DFT results

BaGeBr<sub>4</sub> (P4/nmm, No. 129) was studied in r²SCAN+rVV10, where its m<sub>h</sub>* (harmonic average over directions) equals 1.073 mₑ.

ZrPtGe (F-43m) was studied in DFT (LDA), where its calculated electronic band gap equals 1.28 eV.

Within DFT-PBE, GeSi<sub>2</sub>O<sub>6</sub> (C2, No. 5) is found to have a formation energy from the elements of -2.39 eV/atom.

Within GLLB-SC, Na3SbS4 (I-43m) (at 1 GPa) is found to have a m<sub>h</sub>* (harmonic average over directions) of 1.048 mₑ.

Within SevenNet-l3i5 (machine-learned potential), cubic GeS (Fm-3m, No. 225) is found to have an average volume per atom of 20.2 A^3/atom. In the lab, GeS (Pnma) shows a volume of 20.48 Å³/atom (diffraction).

TiWN<sub>2</sub> (R-3m, No. 166) was studied in LAK, where its calculated electronic band gap equals 0.00 eV.

Within DFT-PBEsol, PdNi (R-3m) (-1% biaxial strain in the (0001) plane) is found to have a unit cell dimension a of 2.629 Å, a lattice constant c of 12.61 Å, a crystal density of 10.89 g/cm³, a mean NN distance of 2.593 Å, a distance from palladium to the closest atom in its first coordination shell of 2.593 Å and a longest center-to-vertex distance in the Pd coordination polyhedron of 2.629 Å.

K2ClBr (R-3m) (+1% biaxial strain in the (0001) plane, other dimensions held) was studied in DFT (r2SCAN) (remark: doubtful), where its m<sub>h</sub>* (harmonic average over directions) equals 1.885 mₑ.

Within hybrid DFT (HSE06), cubic SrTiO<sub>3</sub> (+1.5% biaxial strain parallel to (001)) is found to have a calculated min. direct gap of 3.650 eV. Experimentally, unstrained SrTiO3 (perovskite, Pm-3m) has a smallest direct gap of 3.75 eV (ellipsometry).

Within DFT-PBEsol, InAlSe3 (R-3) is found to have a lowest optical phonon frequency at Γ (imaginary shown as negative) of 57.79 1/cm.

Within DFT-PBE, TaNi<sub>3</sub> (Pmmn, No. 59) is found to have a density of electronic states g(E) within roughly 0.2 eV on either side of the Fermi level of 0.610 states/eV per atom.

Cu<sub>4</sub>Zn (P-6m2, No. 187) (under +5.4% shear between [0001] and [11-20]) was studied in vdW-DF-cx, where its density of electronic states g(E) within roughly 0.2 eV on either side of the Fermi level equals 0.293 states/eV per atom.

Within GFN1-xTB (tight binding), ordered In<sub>0.75</sub>Al<sub>0.25</sub>N (Pm, No. 6) (uniaxial strain ∥ [010]: -2.25%, transverse dimensions constant) is found to have a strain energy E<sub>s</sub> of 3.537 meV per atom and a uniaxial stress σ (positive in tension) of -3.048 GPa.

Within TPSS, AuBSi (P6<sub>3</sub>/mmc, No. 194) (remark: doubtful: it includes the strain energy of another functional's geometry) is found to have a formation energy from the elements of 0.47 eV/atom.

Within r²SCAN+D4, zinc-blende CdS (remark: without LO-TO splitting) is found to have a top zone-centre optical mode of 233 1/cm. When CdS (F-43m) is measured, the highest zone-centre phonon is 246 cm⁻¹ (film, 4.1 nm, 100 K, in situ resonant Raman).

ordered W<sub>0.5</sub>Mo<sub>0.5</sub>Se<sub>1.5</sub>Te<sub>0.5</sub> (P3m1, No. 156) (uniaxial strain ∥ [11-20]: -2.25%, transverse dimensions constant) was studied in PBE0, where its calculated min. direct gap equals 2.013 eV.

Within rigid-ion Morse (force field), ordered Ba<sub>0.5</sub>Sr<sub>0.5</sub>ZrO<sub>3</sub> (Pmm2, No. 25) (remark: doubtful) is found to have an average volume per atom of 14.6 A^3/atom.

Ca<sub>2</sub>Si<sub>2</sub>AsP<sub>2</sub>Br<sub>3</sub> (Cm, No. 8) was studied in DFT (LDA) (remark: doubtful: it includes the strain energy of another functional's geometry), where its formation energy from the elements equals -0.79 eV/atom.

theta-TaN (P-6m2) (+0.8% uniaxial strain along [1-100]) was studied in vdW-DF (remark: without LO-TO splitting), where its top zone-centre optical mode equals 515 1/cm.

Ga<sub>5</sub>AlPAs<sub>5</sub> (Pm, No. 6) was studied in DFT (LDA) (remark: doubtful: it includes the strain energy of another functional's geometry), where its formation energy from the elements equals -0.34 eV/atom.

CdZnSn2O6 (R3) (+3.6% shear strain between [0001] and [11-20]) was studied in DFT (LDA), where its calculated min. direct gap equals 0.970 eV.

Within GLLB-SC, PI<sub>3</sub> (R-3, No. 148) (at a pressure of 4 GPa) is found to have a calculated min. direct gap of 2.648 eV.

Within HSE06@PBE, an isolated sheet of Hf<sub>2</sub>ZrS<sub>6</sub> (in-plane ε<sub>xx</sub> = ε<sub>yy</sub> = +1%) is found to have a calculated electronic band gap of 2.22 eV.

Ca<sub>3</sub>Ag<sub>3</sub>P<sub>2</sub>As (P-6, No. 174) was studied in PET-OMat-S (machine-learned potential), where its isotropic shear modulus μ (Hill approximation) equals 38.19 GPa, its modulus of elasticity (Hill average) equals 95.48 GPa, its C<sub>11</sub> equals 114.0 GPa, its C<sub>12</sub> equals 39.66 GPa, its C<sub>13</sub> equals 38.43 GPa and its C<sub>33</sub> equals 112.3 GPa.